Computed values

crystal & experiment & functional & volume [Å³ per atom] \\
\hline
fcc platinum & volume 15.09 Å³/atom (diffraction) & GFN1-xTB (tight binding) & 17.3 \\